We ran PBEsol on alpha-quartz SiO2 in P3221 (+2% biaxial strain in the (0001) plane, other dimensions held) (remark: without LO-TO splitting) and found that its highest zone-center phonon is 1148 cm-1. Measurements on unstrained SiO2 (P3221) find a highest zone-centre phonon of 1157 cm⁻¹ (1.5 K, infrared reflectivity fit).
We ran RPBE on MgZnO2 in P3m1 (remark: without LO-TO splitting) and found that its highest zone-center phonon is 510 cm-1.
We ran PBE on CsCl-type CaTl in Pm-3m (+2.25% shear strain between [001] and [110]) (remark: without LO-TO splitting) and found that its highest zone-center phonon is 130 cm-1.
We ran MACE-MPA-0 (machine-learned potential) on MgSnN2 (magnesium tin nitride) in #156 (external pressure of 16 GPa) (remark: without LO-TO splitting) and found that its highest zone-center phonon is 685 cm-1.
When Fe2AuGa in #225 is calculated with SevenNet-l3i5 (machine-learned potential) (remark: without LO-TO splitting), the highest zone-center phonon is 195 cm-1.
When a two-dimensional structure of MoSe2 (molybdenum diselenide) is calculated with PBE (remark: without LO-TO splitting), the highest zone-center phonon is 344 cm-1.
When Na5LiF6 in #12 is calculated with PET-MAD-S 1.6 (machine-learned potential) (remark: without LO-TO splitting), the highest zone-center phonon is 429 cm-1.
We ran PBE on Na2TaNbO6 in Pmm2 (remark: without LO-TO splitting) and found that its highest zone-center phonon is 852 cm-1.
We ran PBE on Pb3ZrTi2O9 in #99 (remark: without LO-TO splitting) and found that its highest zone-center phonon is 857 cm-1.
We ran PW91 on D022 niobium trialuminide in #139 (remark: doubtful: differences from other cells or methods may come from unequal k-meshes, smearings or other settings; without LO-TO splitting) and found that its highest zone-center phonon is 352 cm-1.
When MgSc2Si2O8 in #165 is calculated with MACE-MPA-0 (machine-learned potential) (remark: without LO-TO splitting), the highest zone-center phonon is 1062 cm-1.
We ran PBEsol on titanium dioxide-II in #60 (remark: without LO-TO splitting) and found that its highest zone-center phonon is 804 cm-1. Experimentally, TiO2 (rutile, P42/mnm) has a highest zone-centre phonon of 24.78 THz (B2g mode, Raman scattering).
We ran MACE-MPA-0 (machine-learned potential) on K3Ta2NbS9 in #123 (remark: without LO-TO splitting) and found that its highest zone-center phonon is 337 cm-1.
We ran MACE-MPA-0+D3(BJ) (machine-learned potential) on InGa5P6 in #8 (remark: without LO-TO splitting) and found that its highest zone-center phonon is 379 cm-1.
We ran optB88-vdW on L12 MgAg3 ((001) plane strained biaxially by +1%) (remark: without LO-TO splitting) and found that its highest zone-center phonon is 214 cm-1.
We ran SCAN on zinc-blende InSb in F-43m (remark: without LO-TO splitting) and found that its highest zone-center phonon is 155 cm-1. In the lab, InSb (F-43m) shows a highest zone-centre phonon of 180 cm⁻¹ (zinc blende, Raman spectroscopy).
When Ga3AlN2P2 in #35 ((001) plane strained biaxially by +2.4%) is calculated with PBEsol (remark: without LO-TO splitting), the highest zone-center phonon is 523 cm-1.
When Cs2Rb2Cl3Br in P4mm (+0.8% biaxial strain in the (100) plane) is calculated with PBE (remark: without LO-TO splitting), the highest zone-center phonon is 127 cm-1.
We ran PBEsol on Al5P2As3 in #119 (ε = +2% along [100], all other strain components zero) (remark: without LO-TO splitting) and found that its highest zone-center phonon is 434 cm-1.
When Ba2Rh2N3F3 in #42 is calculated with SevenNet-l3i5 (machine-learned potential) (remark: without LO-TO splitting), the highest zone-center phonon is 1137 cm-1.
When K4SbTaO6 in #143 is calculated with PBE (remark: without LO-TO splitting), the highest zone-center phonon is 770 cm-1.
We ran PBE on a sheet of PtSe2 (-2% biaxial strain in its plane) (remark: without LO-TO splitting) and found that its highest zone-center phonon is 225 cm-1.
When ZrMoSi4 in #3 is calculated with SevenNet-l3i5 (machine-learned potential) (remark: without LO-TO splitting), the highest zone-center phonon is 391 cm-1.
When fluorite-type PtSn2 is calculated with PBEsol (remark: without LO-TO splitting), the highest zone-center phonon is 144 cm-1.